Relaxed structures from a DFT study of Ir on Sr's site in SrTiO3 (Pm-3m)

They can include metastable forms and reference structures, such as a clean host or a free molecule. Learned potentials proposed many of the starting structures, and made any amorphous part.

A periodic cell (IrO78Sr25Ti26, charge +2, atomic moments summing to 0.9 μB), relaxed in r2SCAN with forces of up to 0.16 eV/Å left:
130
Lattice="11.72 3.9067 0 0 11.72 -3.9067 3.9067 0 11.72" pbc="T T T"
O 1.835 11.72 -2.395
O 7.807 13.678 -2.072
Ti 1.957 9.735 -1.988
Ti 9.774 9.796 -1.973
O 3.898 9.852 -2.019
O 9.735 11.711 -2.025
Ti 9.836 13.73 -2.011
O 7.823 9.719 -1.907
Ti 5.87 9.785 -1.942
O 5.891 11.734 -1.883
O 11.718 13.599 -1.86
O 2.004 7.816 -1.764
O 2.026 9.998 -0.06
Ir 0.746 0.739 -0.014
O 2.117 2.123 -0.014
Sr 7.833 3.896 -0.016
Sr 3.999 3.985 -0.011
O 1.912 5.686 -0.015
O 5.989 5.946 -0.004
O 9.464 5.855 -0.012
Sr 3.953 7.849 0.004
Sr 7.806 7.863 0.003
Sr 11.702 7.915 -0.011
O 5.817 9.7 -0.003
O 9.832 9.815 -0.012
Sr 3.972 11.698 0.037
Sr 7.849 11.719 -0.03
Sr 11.694 11.734 -0.008
O 9.664 13.616 -0.007
O 11.727 5.738 1.507
O 1.984 7.831 1.764
O 5.907 11.737 1.827
O 11.728 13.663 1.84
Ti 5.942 1.971 1.919
O 5.862 3.916 1.859
Ti 1.969 5.939 1.927
O 3.921 5.857 1.855
Ti 9.728 5.855 1.915
O 9.86 7.799 1.898
O 7.834 9.733 1.904
Ti 1.952 9.819 1.944
Ti 9.787 9.772 1.948
Ti 9.768 13.683 1.916
O 9.714 3.907 2.039
Ti 5.871 5.879 1.96
O 3.918 9.791 1.996
Ti 5.875 9.791 1.989
O 11.744 9.808 1.994
O 9.755 11.726 1.999
O 3.894 1.922 2.112
Ti 2.059 2.064 2.093
O 1.928 3.896 2.105
O 7.828 5.891 2.113
O 5.857 7.831 2.071
Sr 7.884 11.71 3.849
O 1.75 1.771 3.866
O 5.995 2.07 3.906
Sr 7.84 3.917 3.897
Sr 11.688 3.866 3.881
Sr 3.955 3.972 3.935
O 5.775 5.744 3.904
O 10.008 5.927 3.863
O 2.037 5.986 3.874
Sr 3.909 7.831 3.897
Sr 7.845 7.836 3.903
O 9.727 9.726 3.895
O 5.924 9.98 3.928
Sr 3.869 11.672 3.936
Sr 11.74 11.75 3.901
O 13.604 13.575 3.873
O 9.878 13.75 3.894
Sr 11.723 7.891 3.95
O 3.914 1.954 5.669
O 7.845 5.849 5.719
O 5.903 7.819 5.671
O 13.709 7.813 5.725
O 3.908 9.706 5.748
Ti 5.871 1.956 5.793
O 9.801 3.924 5.779
Ti 5.891 5.867 5.847
Ti 9.817 5.88 5.829
O 11.729 9.761 5.784
Ti 13.687 9.82 5.837
O 9.784 11.74 5.79
Ti 9.85 13.691 5.824
O 3.927 5.891 5.923
Ti 13.707 5.886 5.939
O 9.746 7.833 5.888
Ti 5.862 9.708 5.909
O 7.803 9.847 5.897
Ti 9.778 9.794 5.854
O 13.654 11.723 5.92
O 11.716 13.673 5.939
Ti 13.739 13.728 5.884
O 7.809 1.988 5.997
O 5.857 3.911 6.007
O 13.674 3.924 5.973
O 11.754 5.906 6.022
O 5.747 11.722 6.277
Sr 7.886 3.972 7.75
O 5.65 1.762 7.834
Sr 11.718 3.907 7.793
Sr 3.892 3.999 7.765
O 9.666 5.819 7.79
O 5.967 6.024 7.804
O 13.913 5.956 7.824
Sr 3.877 7.829 7.8
Sr 7.869 7.823 7.791
Sr 11.723 7.861 7.808
O 5.852 9.452 7.806
O 13.624 9.691 7.792
O 9.833 9.839 7.803
Sr 7.924 11.714 7.803
Sr 11.756 11.725 7.797
O 13.709 13.7 7.798
O 7.793 1.939 9.592
Ti 5.963 2.062 9.61
O 5.819 3.899 9.577
O 13.608 3.909 9.629
O 11.724 5.907 9.581
O 3.934 5.906 9.688
Ti 9.771 5.885 9.74
O 9.719 7.827 9.691
O 9.776 3.922 9.822
O 7.821 5.83 9.844
Ti 5.876 5.918 9.761
Ti 13.618 5.867 9.825
O 13.768 7.796 9.808
O 3.909 1.827 10.188
O 9.636 1.912 11.71

A periodic cell (IrO78Sr25Ti26, charge +4, atomic moments summing to 0.9 μB), relaxed in r2SCAN:
130
Lattice="11.72 3.9067 0 0 11.72 -3.9067 3.9067 0 11.72" pbc="T T T"
O 6.054 13.673 -3.879
O 1.772 7.903 -1.957
O 7.866 9.839 -2.04
O 1.623 11.683 -2.025
O 9.991 11.825 -1.976
O 5.909 7.845 -1.94
Ti 2.15 9.742 -1.925
Ti 9.856 9.725 -1.93
Ti 5.989 9.792 -1.929
O 5.923 11.74 -1.928
Ti 9.601 13.65 -1.929
O 11.744 9.721 -1.843
O 3.921 9.837 -1.758
O 7.827 13.758 -1.708
O 1.744 9.817 -0.052
O 10.02 13.714 -0.054
O 1.485 1.754 0.038
Sr 7.8 3.888 -0.048
Sr 3.959 3.97 -0.019
O 10.26 5.657 0.039
O 2.08 5.901 0.013
O 5.744 5.864 0.016
Sr 7.802 7.87 0.019
Sr 11.75 7.885 0.002
O 5.995 9.772 0.01
O 9.699 9.83 0.006
Sr 3.966 7.801 0.055
Sr 3.996 11.699 0.126
Sr 7.811 11.687 0.064
Sr 11.739 11.694 0.063
Ir 11.74 4.53 0.74
O 3.888 1.812 1.708
O 7.837 13.654 1.749
O 7.855 5.701 1.765
O 3.911 9.722 1.827
Ti 5.824 1.953 1.947
O 2.036 3.858 1.892
O 10.135 3.871 1.892
O 1.931 7.805 1.948
O 9.727 7.765 1.877
O 11.744 9.694 1.873
O 5.783 3.879 1.965
Ti 1.949 5.926 1.974
Ti 5.819 5.86 1.987
O 5.944 7.784 1.953
Ti 1.954 9.794 2.012
Ti 5.877 9.758 2.006
Ti 9.771 9.824 1.974
O 1.979 11.723 1.983
O 5.867 11.713 1.982
O 9.809 11.719 1.971
Ti 9.778 13.707 1.979
Ti 2.098 2.039 2.082
O 3.926 5.894 2.084
Ti 9.639 5.941 2.084
O 7.841 9.774 2.057
O 11.717 13.686 2.108
O 11.743 5.887 2.17
O 2.192 1.922 3.906
O 5.663 1.956 3.914
O 6.02 5.846 3.913
O 9.602 5.845 3.91
Sr 3.914 7.837 3.946
O 5.777 9.726 3.905
O 9.893 9.732 3.902
O 13.601 9.732 3.909
Sr 3.934 11.662 3.943
Sr 7.826 11.705 3.908
Sr 11.735 11.746 3.945
O 13.786 13.641 3.898
O 9.576 13.684 3.916
Sr 7.761 3.94 4.025
Sr 3.952 3.993 3.991
Sr 7.771 7.88 3.984
Sr 11.728 7.887 3.989
Sr 11.742 3.931 4.056
O 11.744 5.874 5.704
O 7.836 9.766 5.74
O 11.7 13.68 5.702
O 3.933 5.883 5.789
O 5.917 11.706 5.787
Ti 5.878 1.967 5.851
O 5.878 3.897 5.871
O 9.781 3.909 5.877
Ti 5.896 5.908 5.899
Ti 9.8 5.882 5.943
Ti 13.712 5.889 5.931
O 5.908 7.8 5.873
O 9.779 7.806 5.872
O 13.709 7.799 5.852
O 3.911 9.653 5.885
Ti 5.85 9.815 5.936
Ti 9.754 9.768 5.869
Ti 13.679 9.799 5.874
O 9.768 11.724 5.857
O 13.649 11.702 5.868
Ti 9.768 13.68 5.87
Ti 13.678 13.706 5.927
O 7.848 5.844 6.019
O 11.733 9.739 5.963
O 3.926 1.938 6.068
O 6.095 1.984 7.83
Sr 3.953 3.948 7.794
Sr 7.838 3.945 7.848
Sr 11.73 3.892 7.846
O 5.778 5.85 7.847
O 9.959 5.874 7.842
O 13.487 5.897 7.835
Sr 3.929 7.771 7.759
Sr 7.881 7.794 7.802
Sr 11.754 7.847 7.834
O 6.132 9.691 7.82
O 13.786 9.738 7.842
O 9.668 9.778 7.834
Sr 7.847 11.681 7.754
Sr 11.703 11.677 7.757
O 13.384 13.617 7.816
O 3.909 10.707 7.955
O 3.921 1.994 9.467
Ti 5.86 1.927 9.691
O 13.641 3.896 9.688
Ti 13.758 5.817 9.723
O 7.822 5.957 9.676
O 9.754 3.931 9.777
Ti 5.904 5.848 9.792
Ti 9.84 5.888 9.823
O 5.9 3.902 9.869
O 13.68 7.801 9.885
O 7.786 1.958 10.039
O 11.775 5.87 10.019

A periodic cell (IrO36Sr11Ti12, charge +1), relaxed in r2SCAN:
60
Lattice="3.9067 7.8133 3.9067 3.9067 3.9067 -7.8133 -3.9067 7.8133 -3.9067" pbc="T T T"
O 1.987 7.791 -9.624
O -0.03 9.68 -9.614
Ti 2.021 13.738 -9.638
Sr -0.009 11.723 -7.881
Sr 3.901 7.863 -7.797
O 2.043 9.945 -7.843
Sr 3.936 11.704 -7.777
O 1.775 13.503 -7.827
Sr 3.911 15.635 -7.769
O 3.889 5.729 -6.189
O 1.977 7.808 -5.981
O -0.031 9.725 -6.016
Ti -1.896 9.822 -5.988
O 3.879 13.675 -6.003
O 1.914 15.6 -5.991
Ti 1.917 5.833 -5.894
Ti 1.994 9.772 -5.87
O 3.886 9.764 -5.773
Ti 5.831 13.644 -5.805
Ti 1.937 13.69 -5.795
O 1.861 3.877 -5.706
O -0.04 5.902 -5.725
O 5.789 7.78 -5.725
O 1.931 11.719 -5.711
O -0.019 13.644 -5.744
O -2.093 7.808 -5.523
O 2.108 5.966 -3.94
Sr 0.058 7.799 -3.905
Sr 3.887 7.851 -3.876
Ir -3.177 8.553 -3.9
O 1.82 9.658 -3.902
O 5.911 9.831 -3.91
O -1.782 9.92 -3.908
Sr 0.041 11.734 -3.905
Sr 3.896 11.692 -3.897
O 5.568 13.594 -3.901
O 2.033 13.832 -3.872
Sr 3.938 15.606 -3.922
O -2.083 7.804 -2.288
O 1.891 3.884 -2.109
O -0.016 5.901 -2.063
O 3.884 9.742 -2.067
O 1.945 11.703 -2.078
O -0.026 13.575 -2.081
Ti -1.966 5.828 -1.985
Ti 5.903 9.793 -2.023
Ti 1.956 5.883 -1.937
Ti 2.006 9.764 -1.933
Ti 1.924 13.642 -1.881
O 1.947 7.805 -1.846
O -0.02 9.738 -1.771
O -0.013 1.833 -1.609
O 1.849 5.729 -0.01
Sr 3.88 7.79 0.038
O 5.687 9.589 0.012
O 2.121 9.861 0.042
Sr 3.889 11.744 -0.021
O 1.88 13.401 0.011
O 1.885 7.79 1.815
Ti 2.004 5.911 1.993

A periodic cell (IrO36Sr11Ti12, charge +4, net moment 1 μB), relaxed in HSE06 with forces of up to 0.18 eV/Å left:
60
Lattice="3.9067 7.8133 3.9067 3.9067 3.9067 -7.8133 -3.9067 7.8133 -3.9067" pbc="T T T"
O 1.612 11.672 -9.834
O 1.864 7.848 -9.688
Ti 2.07 13.762 -9.594
O 2.477 5.661 -7.754
O -1.716 9.801 -7.845
O 1.698 9.803 -7.84
O 2.167 13.665 -7.788
Sr -0.011 7.788 -7.727
Sr 3.981 11.71 -7.712
Sr 0.019 11.758 -7.653
O 3.897 18.559 -7.623
Ir 3.91 4.53 -7.054
O 3.861 9.728 -6.003
O 2.293 3.854 -5.928
O 1.908 7.758 -5.892
Ti -1.957 9.788 -5.937
O 2.192 15.72 -5.852
Ti 1.96 9.799 -5.84
Ti 5.871 9.822 -5.765
O 1.967 11.714 -5.831
Ti 1.806 5.927 -5.704
Ti 2.085 13.664 -5.727
O 3.916 5.836 -5.63
O -0.051 9.767 -5.628
O 3.972 13.621 -5.619
Sr -0.015 3.907 -3.874
O -1.734 5.728 -3.899
O 1.787 5.818 -3.881
Sr -0.071 7.835 -3.902
Sr 3.856 7.808 -3.888
O -2.455 9.538 -3.86
O 2.093 9.711 -3.897
O 5.596 9.655 -3.912
Sr 3.898 11.703 -3.903
Sr 0.045 11.77 -3.892
O 1.871 13.676 -3.918
O -0.031 9.662 -2.133
O 3.948 13.535 -2.115
O 3.941 5.904 -2.04
Ti 1.9 9.788 -1.989
O -1.956 11.648 -1.993
O 1.934 11.632 -1.977
O 2.018 15.567 -2.007
O 1.935 3.864 -1.873
Ti -1.763 5.82 -1.892
O 1.993 7.798 -1.926
Ti 5.686 9.721 -1.947
O -0.003 13.538 -1.941
O -0.031 5.943 -1.762
Ti 2.084 5.913 -1.843
O 3.938 9.777 -1.758
Ti 1.872 13.732 -1.844
Sr 0.062 3.952 0.042
O 2.045 5.84 0.003
O 1.774 9.774 0.025
Sr 0.064 11.731 0.008
Sr 3.91 7.747 0.087
O 3.902 9.788 1.651
O 1.924 7.773 1.903
Ti 2.042 9.718 1.871

A periodic cell (IrO36Sr11Ti12, charge +3), relaxed in HSE06:
60
Lattice="3.9067 7.8133 3.9067 3.9067 3.9067 -7.8133 -3.9067 7.8133 -3.9067" pbc="T T T"
Ti 1.849 9.829 -9.828
Ti 1.864 13.621 -9.773
O 1.889 11.728 -9.684
Sr 3.843 11.729 -7.866
Sr 3.863 7.763 -7.838
O 1.99 9.758 -7.776
Sr -0.018 11.693 -7.835
O 1.976 13.688 -7.786
Sr 3.864 15.693 -7.836
O 2.522 3.904 -6.34
Ti 5.732 13.808 -5.951
O 1.801 7.746 -5.9
O -1.631 7.822 -5.884
O 3.918 9.559 -5.863
Ti 5.747 9.623 -5.938
Ti 1.911 9.799 -5.929
O 0.009 9.91 -5.884
O 2.1 11.721 -5.853
O 0.012 13.511 -5.903
Ti 1.853 13.644 -5.906
O 1.782 15.691 -5.914
Ti 1.941 5.926 -5.836
O 3.972 6.117 -5.814
O 5.654 11.719 -5.776
O 3.908 13.867 -5.837
O 3.969 17.354 -5.785
Ti -1.92 9.716 -5.737
Ir 6.906 11.715 -4.321
O 1.971 5.68 -3.977
O 1.886 2.047 -3.924
O -1.83 5.823 -3.867
Sr 3.83 7.8 -3.871
O -1.809 9.802 -3.865
O 1.947 9.761 -3.904
O 5.922 9.944 -3.941
Sr 0.011 11.689 -3.945
Sr 3.749 11.738 -3.896
O 5.919 13.49 -3.934
O 1.838 13.718 -3.854
Sr 3.856 15.654 -3.91
Sr -0.021 7.828 -3.849
O 2.11 7.789 -1.99
Ti 1.872 9.786 -2.001
O 3.965 10.025 -1.995
O 3.946 13.451 -1.99
O 1.742 3.836 -1.897
O -1.728 3.865 -1.906
Ti 1.878 5.836 -1.945
O 0.067 5.988 -1.916
O 0.058 9.635 -1.885
Ti 5.786 9.708 -1.897
O -1.708 11.763 -1.916
O 1.737 11.78 -1.944
Ti 1.997 13.748 -1.919
O -0.053 14.242 -1.605
O 2.057 5.871 0.029
Sr 3.873 7.804 0.011
O 2.063 9.743 0.039
Sr 3.848 11.757 0.001
O 3.862 9.208 2.309

A periodic cell (IrO36Sr11Ti12, charge +2, net moment 1 μB), relaxed in HSE06 with forces of up to 0.13 eV/Å left:
60
Lattice="3.9067 7.8133 3.9067 3.9067 3.9067 -7.8133 -3.9067 7.8133 -3.9067" pbc="T T T"
O 1.985 7.795 -9.663
Ti 2.052 13.793 -9.655
O 2.015 9.958 -7.911
Sr -0.007 11.746 -7.913
O 1.754 13.511 -7.894
Sr 3.899 7.917 -7.807
Sr 3.924 11.718 -7.784
Sr 3.898 15.644 -7.764
O 3.865 5.715 -6.33
O 1.97 7.795 -6.02
O -0.047 9.734 -6.036
Ti -1.863 9.875 -6.025
O 3.867 13.679 -6.036
O 1.898 15.589 -6.015
Ti 1.869 5.893 -5.902
O -0.059 5.918 -5.753
O 5.786 7.793 -5.768
Ti 2.005 9.826 -5.836
O 3.866 9.776 -5.835
O 1.917 11.72 -5.768
Ti 5.766 13.642 -5.777
Ti 1.914 13.74 -5.789
O 3.849 17.497 -5.757
O -2.128 7.817 -5.45
O 2.101 5.961 -3.996
O 1.833 9.677 -3.956
Sr 0.079 7.826 -3.914
Sr 3.885 7.877 -3.889
Ir -3.191 8.563 -3.928
O 5.863 9.821 -3.935
O -1.824 9.905 -3.933
Sr 3.865 11.707 -3.899
Sr 0.047 11.765 -3.921
O 5.516 13.598 -3.94
O 2.005 13.834 -3.91
Sr 3.919 15.636 -3.941
O -2.124 7.805 -2.424
O 1.889 3.892 -2.128
O -0.033 5.917 -2.097
O 3.86 9.748 -2.075
Ti 5.918 9.848 -2.063
O 1.931 11.71 -2.103
O -0.045 13.596 -2.087
Ti -1.947 5.808 -1.969
O 3.87 5.842 -1.878
Ti 1.965 5.916 -1.948
O 1.933 7.811 -1.905
Ti 2.033 9.779 -1.898
O -0.037 9.751 -1.817
O 5.753 11.687 -1.837
Ti 1.905 13.615 -1.847
O -0.031 1.828 -1.524
O 1.858 5.77 -0.051
Sr 3.875 7.803 0.019
O 5.664 9.589 0.023
O 2.109 9.853 0.005
Sr 3.897 11.757 -0.032
O 1.865 13.377 -0.028
O 1.88 7.799 1.802
Ti 2.009 5.944 1.973

A periodic cell (IrO36Sr11Ti12, charge +1), relaxed in HSE06 with forces of up to 0.13 eV/Å left:
60
Lattice="3.9067 7.8133 3.9067 3.9067 3.9067 -7.8133 -3.9067 7.8133 -3.9067" pbc="T T T"
O 2.024 11.693 -9.653
O 0.026 9.684 -9.629
Sr 0.005 11.695 -7.856
O 1.779 13.757 -7.853
Ir 3.174 4.65 -7.823
O 2.068 9.652 -7.803
O 3.928 5.738 -6.22
O 0.033 9.751 -5.993
O 1.956 11.712 -5.967
O 3.931 13.643 -6.038
Ti 1.964 9.792 -5.931
Ti 1.888 13.666 -5.875
Ti 5.858 9.729 -5.777
Ti -1.911 9.753 -5.813
O 3.938 9.817 -5.778
O 0.052 5.813 -5.724
Ti 1.889 5.922 -5.739
O 2.017 7.792 -5.727
O 0.02 13.664 -5.744
O 1.964 15.608 -5.742
O 5.992 11.709 -5.514
O 1.83 2.092 -3.909
O 2.123 5.698 -3.935
O -1.994 5.906 -3.907
Sr -0.014 7.817 -3.895
Sr 3.902 7.832 -3.867
O 5.903 9.493 -3.906
O -1.66 9.714 -3.911
O 1.872 9.86 -3.896
Sr 0.014 11.722 -3.915
Sr 3.861 11.726 -3.904
O 2.079 13.568 -3.914
O 5.705 13.821 -3.914
Sr 3.87 15.644 -3.919
O 6.001 11.708 -2.301
O 1.98 7.799 -2.085
O 3.943 9.796 -2.05
O 0.026 13.597 -2.073
O 2.041 15.605 -2.095
Ti -2.018 5.929 -2.041
O 0.04 5.856 -2.049
Ti 5.865 9.73 -1.974
Ti -1.924 9.751 -2.008
Ti 1.964 9.783 -2.024
Ti 1.918 5.867 -1.873
Ti 1.88 13.711 -1.946
O 1.944 3.894 -1.836
O 0.024 9.762 -1.802
O 1.979 11.692 -1.843
O 0.028 1.823 -1.615
Sr 0.004 3.949 -0.019
O 1.882 6.02 0.02
Sr -0.034 7.8 -0.046
Sr 3.932 7.8 0.037
O 2.136 9.593 0.026
Sr -0.016 11.731 -0.046
Sr 3.875 11.749 0
O 1.924 3.886 1.828
Ti 1.877 9.833 1.819
O 2.014 11.677 1.817

A periodic cell (IrO36Sr11Ti12, net moment 1 μB), relaxed in HSE06 with forces of up to 0.23 eV/Å left:
60
Lattice="3.9067 7.8133 3.9067 3.9067 3.9067 -7.8133 -3.9067 7.8133 -3.9067" pbc="T T T"
Ti 1.873 9.817 -9.843
Ti 1.859 13.609 -9.814
O 2.025 11.721 -9.677
O 0.076 9.68 -9.65
O 2.2 6.015 -7.82
O 2.041 9.715 -7.788
O -1.916 9.763 -7.814
Sr -0.016 11.692 -7.811
Sr 3.866 11.708 -7.829
O 2.043 13.712 -7.781
Ti 1.938 5.886 -5.886
O -1.874 7.808 -5.913
Ti 1.887 9.73 -5.929
O 0.04 9.75 -5.89
O 1.928 11.726 -5.893
Ti 1.89 13.654 -5.907
O 2.125 3.902 -5.776
O 1.991 7.824 -5.802
Ti -2.042 9.719 -5.838
O 3.968 9.828 -5.77
O 3.986 13.628 -5.783
O 1.998 15.625 -5.832
O 3.966 5.938 -5.71
O -1.85 5.854 -3.912
O 1.926 5.87 -3.896
Sr -0.059 7.817 -3.935
Sr 3.858 7.821 -3.906
O 6.082 9.735 -3.879
O -1.897 9.806 -3.893
O 1.915 9.77 -3.886
Sr -0.059 11.702 -3.944
Sr 3.478 11.711 -3.915
O 1.941 13.668 -3.91
Sr 3.86 15.594 -3.917
Ir 6.318 11.777 -3.83
O 0.067 2.059 -2.069
Ti 1.893 5.844 -2.01
O 3.934 5.905 -1.979
O 1.982 7.825 -1.956
Ti 1.865 9.748 -1.984
O 3.986 9.786 -1.987
O -1.94 11.739 -1.955
O 0.048 13.581 -2.033
O 4.01 13.63 -2.048
O 2.032 3.931 -1.928
O 0.041 5.851 -1.933
Ti 5.838 9.68 -1.898
O 0.023 9.778 -1.933
O 1.985 11.704 -1.895
Ti 1.841 13.713 -1.942
Sr 0.01 3.918 -0.063
Sr 3.87 11.729 -0.051
O 1.955 5.911 0.037
Sr 3.871 7.787 0.011
O 1.96 9.7 0.016
Sr -0.02 11.739 -0.044
Ti 1.915 5.775 1.907
Ti 1.932 9.861 1.885
O 1.986 11.717 1.881
O 2.147 7.824 2.049

A periodic cell (IrO36Sr11Ti12, charge -1), relaxed in HSE06 with forces of up to 0.23 eV/Å left:
60
Lattice="3.9067 7.8133 3.9067 3.9067 3.9067 -7.8133 -3.9067 7.8133 -3.9067" pbc="T T T"
Ti 1.878 9.796 -9.822
Ti 1.862 13.624 -9.814
O 0.077 9.668 -9.656
O 2.029 11.72 -9.688
O 2.181 6.001 -7.82
O 2.039 9.734 -7.794
Sr 0.007 11.697 -7.802
Sr 3.871 11.708 -7.811
O 2.047 13.699 -7.789
Ti 1.937 5.828 -5.893
O -1.859 7.808 -5.893
Ti 1.887 9.715 -5.911
O 0.038 9.755 -5.891
O 1.923 11.728 -5.892
Ti 1.896 13.687 -5.903
O 1.989 15.628 -5.856
O 1.983 7.823 -5.838
Ti -2.032 9.724 -5.85
O 3.969 9.822 -5.787
O 3.981 13.633 -5.79
O 2.165 3.901 -5.699
O 3.971 5.957 -5.716
O -1.846 5.834 -3.908
O 1.92 5.9 -3.897
Sr -0.048 7.809 -3.923
Sr 3.856 7.825 -3.918
O 1.917 9.747 -3.892
O 6.063 9.703 -3.893
O -1.886 9.821 -3.902
Sr -0.066 11.715 -3.926
Sr 3.44 11.722 -3.912
Ir 6.193 11.759 -3.85
O 1.931 13.694 -3.912
Sr 3.857 15.602 -3.925
O 1.981 17.54 -3.906
O 0.069 2.057 -2.059
O 2.033 3.925 -1.96
Ti 1.901 5.844 -2.002
O 3.934 5.904 -1.993
Ti 1.867 9.75 -1.952
O 3.982 9.8 -1.986
O -1.924 11.74 -1.959
O 0.053 13.591 -2.022
O 3.992 13.624 -2.029
O 0.044 5.857 -1.93
O 1.994 7.826 -1.929
O 0.026 9.766 -1.936
Ti 5.847 9.755 -1.93
O 1.966 11.708 -1.911
Ti 1.847 13.722 -1.922
Sr 0.011 3.916 -0.037
O 1.968 5.86 0.014
Sr 3.894 7.802 -0.001
O 1.96 9.749 0.005
Sr -0.011 11.727 -0.024
Sr 3.862 11.722 -0.022
Ti 1.93 5.823 1.926
O 2.162 7.818 1.909
Ti 1.946 9.796 1.929
O 1.997 11.711 1.908

A periodic cell (IrO36Sr11Ti12, charge +5, net moment 2 μB), relaxed in HSE06:
60
Lattice="3.9067 7.8133 3.9067 3.9067 3.9067 -7.8133 -3.9067 7.8133 -3.9067" pbc="T T T"
O 1.498 11.641 -9.838
O 1.878 7.842 -9.683
Ti 2.071 13.78 -9.551
O -1.71 9.811 -7.851
O 2.542 5.637 -7.773
O 1.727 9.804 -7.832
O 2.17 13.66 -7.773
O 3.905 18.644 -7.786
Sr 0 7.78 -7.727
Sr 3.97 11.698 -7.714
Sr 0.027 11.758 -7.627
Ir 3.917 4.565 -7.066
O 3.877 9.717 -5.971
Ti -1.96 9.795 -5.99
O 2.415 3.831 -5.932
O 1.904 7.743 -5.882
O 0.036 13.706 -5.925
Ti 1.938 9.807 -5.838
Ti 5.847 9.838 -5.767
O 1.982 11.71 -5.819
O 2.167 15.713 -5.835
Ti 1.818 5.933 -5.661
Ti 2.085 13.666 -5.708
O 3.923 5.842 -5.616
O -0.036 9.772 -5.64
O 3.974 13.633 -5.609
Sr -0.032 3.909 -3.878
O -1.76 5.733 -3.888
O 1.792 5.808 -3.869
Sr -0.062 7.828 -3.911
Sr 3.858 7.823 -3.866
O -2.507 9.519 -3.879
O 2.079 9.705 -3.892
O 5.636 9.664 -3.891
Sr 3.87 11.688 -3.909
Sr 0.034 11.77 -3.887
O 1.884 13.666 -3.903
O -0.057 9.615 -2.14
O 3.974 13.492 -2.106
Ti 5.683 9.705 -1.957
Ti 1.888 9.785 -2.004
O -1.934 11.646 -1.974
O 1.896 11.626 -1.969
O 2.046 15.567 -2.009
O 1.933 3.856 -1.864
Ti -1.765 5.798 -1.891
O 2.008 7.795 -1.916
O -0.001 13.574 -1.946
Ti 2.085 5.918 -1.827
O -0.034 5.955 -1.776
O 3.936 9.803 -1.772
Ti 1.873 13.736 -1.848
Sr 0.065 3.983 0.046
O 2.031 5.833 0.016
O 1.76 9.775 0.02
Sr 0.058 11.759 0.006
Sr 3.911 7.739 0.084
O 3.903 9.785 1.641
Ti 2.022 9.717 1.825
O 1.906 7.781 1.902

A periodic cell (IrO36Sr11Ti12, charge +5), relaxed in HSE06 with forces of up to 0.13 eV/Å left:
60
Lattice="3.9067 7.8133 3.9067 3.9067 3.9067 -7.8133 -3.9067 7.8133 -3.9067" pbc="T T T"
O 1.552 11.674 -9.851
O 1.878 7.841 -9.678
Ti 2.082 13.757 -9.575
O -1.702 9.822 -7.85
O 1.724 9.81 -7.831
O 2.157 13.65 -7.777
O 3.897 18.676 -7.803
O 2.497 5.638 -7.736
Sr -0.006 7.781 -7.717
Sr 3.977 11.699 -7.711
Sr 0.028 11.768 -7.633
Ir 3.916 4.536 -7.075
O 3.88 9.718 -5.955
Ti -1.963 9.809 -5.976
O 2.363 3.858 -5.94
O 1.917 7.742 -5.891
Ti 1.942 9.803 -5.829
Ti 5.857 9.828 -5.793
O 1.978 11.704 -5.814
O 2.169 15.711 -5.832
Ti 1.802 5.925 -5.68
Ti 2.091 13.658 -5.717
O 3.916 5.816 -5.637
O -0.038 9.758 -5.632
O 3.973 13.628 -5.613
Sr -0.046 3.924 -3.872
O -1.847 5.754 -3.874
O 1.807 5.804 -3.869
Sr -0.075 7.828 -3.902
Sr 3.874 7.82 -3.882
O 2.084 9.702 -3.888
O 5.707 9.678 -3.886
Sr 3.897 11.696 -3.903
Sr 0.034 11.771 -3.897
O 1.89 13.663 -3.904
O -2.472 9.517 -3.847
O -0.035 9.636 -2.122
O 3.944 13.514 -2.07
O 3.94 5.897 -2.013
Ti 1.9 9.796 -2.004
O -1.956 11.633 -1.98
O 1.921 11.628 -1.962
O -0.007 13.548 -1.98
O 2.018 15.566 -2.007
O 1.936 3.848 -1.859
Ti -1.771 5.797 -1.876
O 2.005 7.792 -1.914
Ti 5.692 9.704 -1.941
Ti 1.859 13.741 -1.868
O -0.039 5.945 -1.796
Ti 2.084 5.931 -1.846
O 3.944 9.794 -1.777
Sr 0.061 3.966 0.043
O 2.014 5.831 0.012
O 1.774 9.776 0.028
Sr 0.053 11.736 -0.001
Sr 3.91 7.745 0.077
O 3.905 9.785 1.643
Ti 2.038 9.717 1.838
O 1.92 7.776 1.905

A periodic cell (IrO36Sr11Ti12, charge +5), relaxed in DD-RSH-CAM with forces of up to 0.27 eV/Å left:
60
Lattice="3.9067 7.8133 3.9067 3.9067 3.9067 -7.8133 -3.9067 7.8133 -3.9067" pbc="T T T"
O 1.552 11.684 -9.852
O 1.894 7.844 -9.692
Ti 2.075 13.762 -9.565
O -1.729 9.822 -7.858
O 1.752 9.81 -7.841
O 2.145 13.652 -7.77
O 3.902 18.701 -7.787
O 2.514 5.644 -7.721
Sr -0.006 7.782 -7.717
Sr 3.978 11.689 -7.706
Sr 0.03 11.756 -7.628
Ir 3.921 4.539 -7.072
Ti -1.973 9.794 -5.994
O 2.373 3.865 -5.939
O 1.921 7.746 -5.881
O 3.878 9.722 -5.938
O 0.028 13.7 -5.902
Ti 1.942 9.796 -5.824
Ti 5.861 9.822 -5.796
O 1.979 11.707 -5.812
O 2.147 15.712 -5.829
Ti 1.814 5.929 -5.674
O -0.04 9.759 -5.662
Ti 2.087 13.649 -5.726
O 3.92 5.8 -5.632
O 3.975 13.636 -5.627
O -1.854 5.761 -3.877
O 1.826 5.812 -3.868
Sr -0.079 7.836 -3.908
Sr 3.867 7.824 -3.878
O 2.053 9.709 -3.89
O 5.719 9.685 -3.885
Sr 3.883 11.699 -3.902
Sr 0.036 11.77 -3.897
O 1.907 13.66 -3.903
O -2.482 9.527 -3.828
O -0.042 9.642 -2.099
O 3.958 13.524 -2.056
Ti 5.678 9.699 -1.954
Ti 1.895 9.781 -1.996
O -1.957 11.638 -1.965
O 1.912 11.629 -1.954
O -0.006 13.559 -1.979
O 2.02 15.57 -2.012
O 1.939 3.849 -1.867
Ti -1.757 5.789 -1.884
Ti 2.078 5.914 -1.851
O 2.008 7.794 -1.914
Ti 1.859 13.727 -1.88
O -0.029 5.944 -1.812
O 3.934 9.8 -1.808
Sr 0.068 3.968 0.042
O 2.002 5.835 0.014
O 1.787 9.77 0.028
Sr 0.059 11.728 -0.001
Sr 3.855 11.735 0.03
Sr 3.909 7.732 0.072
O 3.907 9.778 1.648
Ti 2.039 9.704 1.836
O 1.92 7.78 1.905
